Computed values

intermetallic LiZn in R$\bar{3}$m, external pressure of 1.5 GPa by AM05 => volume 13 Å³ per atom [measured: LiZn (Fd-3m) at ambient pressure: volume 15.14 Å³/atom (diffraction)]
manganese oxide (MnO) in R$\bar{3}$m by SevenNet-0 (machine-learned potential) (remark: doubtful) => volume 11 Å³ per atom [measured: MnO (Fm-3m): volume 10.98 Å³/atom (diffraction)]
ordered Ga$_{0.75}$Al$_{0.25}$P in Amm2, external pressure of 1.5 GPa by DFT-LDA => volume 20 Å³ per atom
zincblende AlN, (111) biaxial strain, ε = +1% by MEAM (force field) => volume 11 Å³ per atom [measured: unstrained AlN (P63mc): volume 10.43 Å³/atom (diffraction)]
β-Fe$_{2}$PO$_{5}$, [001] axis strained uniaxially by -0.8% by DFT (PBEsol) => volume 11 Å³ per atom [measured: unstrained Fe2PO5 (I41/amd): volume 11.08 Å³/atom (293 K, diffraction)]
Cd3Se2Te in P-3m1 by DFT (PBE) => volume 25 Å³ per atom
zirconium oxide (ZrO$_{2}$) in P4$_{2}$/nmc by rigid-ion Morse (force field) (remark: doubtful) => volume 11 Å³ per atom [measured: volume 11.13 Å³/atom (diffraction)]
C16 Zr2Ni in I4/mcm, +0.8% biaxial strain in the (001) plane by DFT (PBE) => volume 19 Å³ per atom [measured: unstrained Zr2Ni (I4/mcm): volume 18.47 Å³/atom (diffraction)]